Calculated properties

According to HSEsol, DyAs (dysprosium arsenide) (Fm3̄m) has a mean atomic volume of 23.7 Å³ per atom. Measurements on DyAs (Fm-3m) find a volume of 24.14 Å³/atom (diffraction).
At the vdW-DF-cx level, Rb₃Ti₃O₂₀P₅ (Pca2₁) shows a mean atomic volume of 13.9 Å³ per atom.